* WC-type NNb, (0001) in-plane biaxial strain of +2%: optB88-vdW lowest ω$_{opt}$(Γ) (< 0 if imaginary) 483.9 cm⁻¹
* MoSeTe (space group P$\bar{6}$m2, no. 187): rev-vdW-DF2 lowest ω$_{opt}$(Γ) (< 0 if imaginary) 26.49 cm⁻¹
* niobium sulfide NbS$_2$ (space group P$\bar{3}$m1, no. 164): optB88-vdW lowest ω$_{opt}$(Γ) (< 0 if imaginary) 208.0 cm⁻¹
* 1T-Se$_2$Ta, (0001) biaxial strain, ε$_∥$ = -2.25%, ε$_⊥$ = 0: PBE+D3(BJ) lowest ω$_{opt}$(Γ) (< 0 if imaginary) 159.3 cm⁻¹
* high quartz (O$_2$Si): GGA-PBEsol lowest ω$_{opt}$(Γ) (< 0 if imaginary) -65.11 cm⁻¹, relative permittivity ε$_r$ (electronic contribution, averaged over directions) 2.370; vs observed: O2Si (phase not stated): electronic permittivity = 2.3 (from n squared)
* cubic BaMoO$_3$, at 2 GPa: GGA-PBEsol lowest ω$_{opt}$(Γ) (< 0 if imaginary) 141.9 cm⁻¹
* barium tin titanium oxide BaSnTi$_2$O$_6$ (space group P4/mmm, no. 123): GGA-PBE lowest ω$_{opt}$(Γ) (< 0 if imaginary) -195.4 cm⁻¹
* ordered In$_{0.25}$Ga$_{0.75}$Se$_{0.75}$S$_{0.25}$ (space group P3m1, no. 156), at 1 GPa: PET-OMat-S+D3(BJ) (machine-learned potential) lowest ω$_{opt}$(Γ) (< 0 if imaginary) 25.10 cm⁻¹
* ordered Cd$_{0.5}$Zn$_{0.5}$S$_{0.75}$Se$_{0.25}$ (space group P3m1, no. 156), (0001) in-plane biaxial strain of -1.5%: GGA-PBEsol lowest ω$_{opt}$(Γ) (< 0 if imaginary) 26.97 cm⁻¹
* wurtzite CdSe (space group P6$_3$mc, no. 186): MACE-MPA-0 (machine-learned potential) lowest ω$_{opt}$(Γ) (< 0 if imaginary) 34.80 cm⁻¹
* AgGaO2 (space group P3m1): LDA lowest ω$_{opt}$(Γ) (< 0 if imaginary) 16.94 cm⁻¹
* Ti-Ta-Ru compound TiTaRu$_2$ (space group Fm$\bar{3}$m, no. 225), at 12 GPa: SevenNet-0 (machine-learned potential) lowest ω$_{opt}$(Γ) (< 0 if imaginary) 98.11 cm⁻¹
* ordered Cd$_{0.5}$Zn$_{0.5}$Se$_{0.5}$Te$_{0.5}$ (space group Pmm2, no. 25): PET-OMat-S+D3(BJ) (machine-learned potential) lowest ω$_{opt}$(Γ) (< 0 if imaginary) 41.44 cm⁻¹
* cubic Ag2O (space group Pn-3m), +0.8% biaxial strain in the (110) plane: MACE-MPA-0+D3(BJ) (machine-learned potential) lowest ω$_{opt}$(Γ) (< 0 if imaginary) 25.46 cm⁻¹
* CdHgSe2 (space group P3m1), -1.5% biaxial strain in the (11-20) plane: PBE+D3 lowest ω$_{opt}$(Γ) (< 0 if imaginary) 19.81 cm⁻¹
* InLiOTe (space group Pmm2, no. 25): GGA-PBE lowest ω$_{opt}$(Γ) (< 0 if imaginary) 57.70 cm⁻¹
* Pd-Ni compound PdNi$_2$ (space group Immm, no. 71): GGA-PBEsol lowest ω$_{opt}$(Γ) (< 0 if imaginary) 156.5 cm⁻¹
* zirconium tantalum silicide ZrTaSi$_2$ (space group Pmmm, no. 47): MACE-MPA-0 (machine-learned potential) lowest ω$_{opt}$(Γ) (< 0 if imaginary) -107.1 cm⁻¹
* 1T-HfSe$_2$ (space group P$\bar{3}$m1, no. 164), (0001) in-plane biaxial strain of +1%: LDA lowest ω$_{opt}$(Γ) (< 0 if imaginary) 96.47 cm⁻¹
* tin sulfide SnS$_2$ (space group I$\bar{4}$2d, no. 122): LDA lowest ω$_{opt}$(Γ) (< 0 if imaginary) 58.62 cm⁻¹, relative permittivity ε$_r$ (electronic contribution, averaged over directions) 7.044; vs observed: SnS2 (P-3m1): electronic permittivity = 5.7 (along c)
* HfO$_8$SiZr$_2$ (space group I$\bar{4}$, no. 82): MACE-MPA-0 (machine-learned potential) lowest ω$_{opt}$(Γ) (< 0 if imaginary) 92.50 cm⁻¹
* Ge$_2$Si (space group C2/m, no. 12), at 8 GPa: GFN1-xTB (tight binding) lowest ω$_{opt}$(Γ) (< 0 if imaginary) 53.99 cm⁻¹
* ordered Hf$_{0.5}$Zr$_{0.5}$Se$_2$ (space group P$\bar{3}$m1, no. 164): PET-OMAD-S+D3(BJ) (machine-learned potential) lowest ω$_{opt}$(Γ) (< 0 if imaginary) 35.66 cm⁻¹
* S$_2$SeTe$_3$Zn$_6$ (space group P31m, no. 157), (0001) in-plane biaxial strain of -0.8%: Stillinger-Weber (force field) lowest ω$_{opt}$(Γ) (< 0 if imaginary) 80.93 cm⁻¹
* rutile-type ZrO2 (space group P42/mnm), +2.4% biaxial strain in the (100) plane, other dimensions held: GGA-PBE lowest ω$_{opt}$(Γ) (< 0 if imaginary) 94.36 cm⁻¹, relative permittivity ε$_r$ (electronic contribution, averaged over directions) 5.154, polarization-averaged long-wavelength refractive index 2.270; vs observed: unstrained ZrO2 (phase not stated): electronic permittivity = 4.8 (from refractive index squared), refractive index = 2.19 (average index)
* CsCl-type AgLi, -2% uniaxial strain parallel to [110]: PET-OMat-S (machine-learned potential) lowest ω$_{opt}$(Γ) (< 0 if imaginary) 300.3 cm⁻¹
* rhombohedral GeTe, (11$\bar{2}$0) in-plane biaxial strain of -0.5%: SevenNet-0 (machine-learned potential) lowest ω$_{opt}$(Γ) (< 0 if imaginary) 81.02 cm⁻¹
* zinc-blende AsGa (space group F$\bar{4}$3m, no. 216), +2% uniaxial strain parallel to [110]: GFN1-xTB (tight binding) lowest ω$_{opt}$(Γ) (< 0 if imaginary) 204.4 cm⁻¹
* ZrGeSiN4 (space group Pm): PET-OMAD-S+D3(BJ) (machine-learned potential) lowest ω$_{opt}$(Γ) (< 0 if imaginary) -79.44 cm⁻¹
* cubic perovskite I$_3$KSn (space group Pm$\bar{3}$m, no. 221), at 2 GPa: LDA (remark: doubtful: the k-mesh, or the interpolation on it, may be too coarse) lowest ω$_{opt}$(Γ) (< 0 if imaginary) -48.71 cm⁻¹
* Al2SeS (space group P-6m2): PBE+D3(BJ) lowest ω$_{opt}$(Γ) (< 0 if imaginary) 25.53 cm⁻¹, relative permittivity ε$_r$ (electronic contribution, averaged over directions) 6.359, polarization-averaged long-wavelength refractive index 2.522, optical birefringence (extraordinary minus ordinary) -0.335
* ordered WSe$_{0.5}$Te$_{1.5}$ (space group P3m1, no. 156): PBE+D3(BJ) lowest ω$_{opt}$(Γ) (< 0 if imaginary) 28.34 cm⁻¹